{"formula": "La2TiO5", "sg": "Pnma", "case": "+1.6% uniaxial strain along [100]", "xc": "r2SCANh", "calculated E_gap [eV]": 4.72}
{"formula": "monoclinic ordered Sn0.25Si0.25Ge0.5", "sg": "P2", "xc": "PBE", "calculated E_gap [eV]": 0.00}
{"formula": "KLuS2", "sg": "R-3m", "case": "-3% biaxial strain in the (10-10) plane", "xc": "r2SCAN", "calculated E_gap [eV]": 2.49, "measured": "KLuS2 (R-3m): optical gap 4.03 eV (at room temperature, by photoluminescence excitation, on Eu-doped single-crystalline platelets)"}
{"formula": "rhombohedral ordered Ge1.5Si1.5N4", "sg": "R3", "case": "(10-10)-plane biaxial strain: +2.4%, cell clamped out of plane", "xc": "HSE06@PBE", "calculated E_gap [eV]": 3.61}
{"formula": "monoclinic As6SbSn5", "sg": "Cm", "case": "constrained to the Bi5SbAs6 lattice", "xc": "LDA", "calculated E_gap [eV]": 0.00}
{"formula": "tetragonal Al4Cu3Ni", "sg": "P4/mmm", "xc": "SCAN", "calculated E_gap [eV]": 0.00}
{"formula": "rhombohedral perovskite AlLaO3", "xc": "r2SCAN", "calculated E_gap [eV]": 4.56, "measured": "band gap 5.6 eV (perovskite)"}
{"formula": "orthorhombic ordered W0.75Mo0.25Se2", "sg": "Imm2", "case": "(001) in-plane biaxial strain of +1%", "xc": "GFN1-xTB (tight binding)", "calculated E_gap [eV]": 1.32}
{"formula": "HfS4Sn", "case": "freestanding sheet", "xc": "PBEsol", "calculated E_gap [eV]": 0.27}
{"formula": "rhombohedral ordered In0.25Ga0.5Al0.25P", "sg": "R3m", "case": "constrained to the InGa2AlAs4 lattice", "xc": "PBE+D4", "calculated E_gap [eV]": 0.29}
{"formula": "tetragonal AlFeO6Sc2", "sg": "P4/mmm", "case": "P = 12 GPa", "xc": "PBE", "calculated E_gap [eV]": 0.00}
{"formula": "orthorhombic CoFeNiPt", "sg": "Pmmm", "xc": "SCAN", "calculated E_gap [eV]": 0.00}
{"formula": "tetragonal ordered Hg0.75Zn0.25Te", "sg": "P-4m2", "xc": "HSE06", "calculated E_gap [eV]": 0.25}
{"formula": "cubic ordered BaZr0.5Ti0.5O3", "sg": "Fm-3m", "case": "(110) in-plane biaxial strain of -1.6%", "xc": "LDA+U+SOC", "calculated E_gap [eV]": 2.66, "measured": "unstrained BaZr0.5Ti0.5O3 (alloy, Pm-3m): band gap 3.3 eV (diffuse reflectance)"}
{"formula": "monoclinic Nb2O10TaV", "sg": "Pm", "xc": "HSE06", "calculated E_gap [eV]": 2.99}
{"formula": "trigonal ordered MoS0.5SeTe0.5", "sg": "P3m1", "case": "[0001] axis strained uniaxially by -0.75%", "xc": "B3LYP", "calculated E_gap [eV]": 1.22}